First-principles data

[r2SCAN] CsYCdSe3 [Cmcm, #63]: lattice parameter a = 4.277 angstrom, b-axis lattice constant = 16.12 angstrom, cell length c = 11.17 angstrom, ρ_calc = 4.925 g/cm³, average distance from each atom to its closest neighbor = 2.840 angstrom; vs experiment: a = 4.239, b = 15.819, c = 11.064 Å (153 K, diffraction, on the paper's own axes), density = 5.114 g/cm³ (orthorhombic, 153 K, calculated from X-ray cell)
[r2SCAN] Cd2SeTe [I-42d, #122]: lattice parameter a = 6.345 angstrom, cell length c = 12.68 angstrom, ρ_calc = 5.614 g/cm³, average distance from each atom to its closest neighbor = 2.709 angstrom
[r2SCAN] hexagonal ZrO, under uniaxial strain of +0.8% in the [1-100] direction: lattice parameter a = 5.314 angstrom, cell length c = 3.186 angstrom, ρ_calc = 6.889 g/cm³, average distance from each atom to its closest neighbor = 2.185 angstrom, d_min(O–first shell) = 2.144 angstrom, maximum first-shell bond length around oxygen = 2.268 angstrom
[r2SCAN] hexagonal WSi2: lattice parameter a = 4.579 angstrom, cell length c = 6.610 angstrom, ρ_calc = 9.960 g/cm³, average distance from each atom to its closest neighbor = 2.563 angstrom, average distance between Si and its 10 nearest neighbours = 2.613 angstrom; vs experiment: a = 4.614, c = 6.414 Å (CrSi2 type, hexagonal, 300 K), density = 10.12 g/cm³ (CrSi2 type (C40), X-ray density)
[r2SCAN] Y3InO [Pm-3m, #221]: lattice parameter a = 4.771 angstrom, ρ_calc = 6.077 g/cm³, average distance from each atom to its closest neighbor = 2.583 angstrom, average distance between In and its 12 nearest neighbours = 3.374 angstrom
[r2SCAN+rVV10] ZrSe2 [R-3m, #166]: lattice parameter a = 3.792 angstrom, cell length c = 19.05 angstrom, ρ_calc = 5.235 g/cm³, average distance from each atom to its closest neighbor = 2.692 angstrom; vs experiment: ZrSe2 (P-3m1): density = 5.47 g/cm³
[r2SCAN] CuO [P42/mmc]: lattice parameter a = 2.895 angstrom, cell length c = 5.122 angstrom, ρ_calc = 6.153 g/cm³, average distance from each atom to its closest neighbor = 1.933 angstrom, d_min(Cu–first shell) = 1.933 angstrom, maximum first-shell bond length around copper = 1.933 angstrom; vs experiment: CuO (C2/c): density = 6.4 g/cm³ (293 to 298 K)
[HSE06] RbAlPH [P63mc, #186]: lattice parameter a = 3.969 angstrom, cell length c = 12.77 angstrom, ρ_calc = 2.753 g/cm³, average distance from each atom to its closest neighbor = 2.107 angstrom, d_min(Al–first shell) = 1.660 angstrom, maximum first-shell bond length around aluminum = 1.660 angstrom